Calculated properties

HSE06 gives HfMo2Si6 in C222 a theoretical energy band gap of 0.00 eV.
r²SCAN predicts that GdSnC in P4/nmm (remark: without LO-TO splitting) has a highest optical phonon frequency at Γ of 482 cm-1.
HSE06 gives CaMn3O6 in R3 a net magnetic moment μ of 0.10 μB/atom.
PET-MAD-S 1.6+D3(BJ) (machine-learned potential) predicts that CdHg2Te3 in Cmc21 (remark: without LO-TO splitting) has a highest optical phonon frequency at Γ of 151 cm-1.
PBEsol predicts that Cs2AlCl5 in I4mm has a static dielectric constant of 5.6.
r²SCAN gives θ-aluminum(III) oxide in C2/m (+1.6% uniaxial strain parallel to [100]) a maximum first-shell bond length around aluminum of 1.995 Å and a mean strain normal to the load axis of -0.435 %.
MS2 predicts that InGa3Sb4 in P-4m2 has a theoretical minimum direct band gap of 0.149 eV. When Ga0.75In0.25Sb (alloy, F-43m) is measured, the band gap is 0.5 eV (polycrystal, 300 K, electrical and optical).
OFR2 predicts that HgZnSe2 in P63mc has a theoretical energy band gap of 0.00 eV.
rVV10 predicts that Hf2NbSe2Te4 in P3m1 (+1.5% uniaxial strain along [11-20]) has a softest optical mode frequency at q = 0 (negative if unstable) of 18.37 cm-1.
r2SCAN+rVV10 predicts that Ag5InSb in P4/mmm has a volume of 20.0 Å3/atom.
SG4 predicts that YRh2GeAs in I4mm has a formation energy from the elements of -0.95 eV/atom.
PBEsol predicts that β-HgS in F-43m (+3% biaxial strain in the (001) plane) (remark: without LO-TO splitting) has a highest optical phonon frequency at Γ of 173 cm-1. In experiments on HgS (F-43m), the highest zone-centre phonon is 177 cm⁻¹ (film, optical spectra).
PBEsol predicts that rock-salt lead monoselenide in Fm-3m (-2.4% uniaxial strain parallel to [111]) has a total energy per atom referenced to zero strain of 2.390 meV/atom and an axial stress under uniaxial loading (tensile positive) of -1.086 GPa.
HSE06 gives GaAlN2 in R-3m (+1.5% uniaxial strain parallel to [0001]) a theoretical minimum direct band gap of 3.821 eV.
GAM predicts that Ba2BiNbO6 in R-3 has a volume of 16.4 Å3/atom.
PET-OMat-S (machine-learned potential) predicts that KCuC2 in P42/mmc has a softest optical mode frequency at q = 0 (negative if unstable) of -45.60 cm-1.
HSE06 gives Sc2CH2 in P-3m1 a volume of 10.7 Å3/atom.
PBEsol gives YLuO4 in C2/m a volume of 12.3 Å3/atom.
PBEsol gives MgCd3Te4 in P3m1 a volume of 34.0 Å3/atom.
PBEsol gives Cd3Cu in P4/mmm a volume of 18.1 Å3/atom.
HSEsol gives Ru4Zn3NiP4 in P-43m a volume of 13.5 Å3/atom.
HSE06 gives HgBiAs in P3m1 a theoretical energy band gap of 0.00 eV.
PBEsol predicts that Ru2Ir2Co in Immm has a volume of 13.1 Å3/atom.
r2SCAN+rVV10 predicts that rhombohedral Ba2BiTaO6 has a formation energy from the elements of -2.84 eV/atom.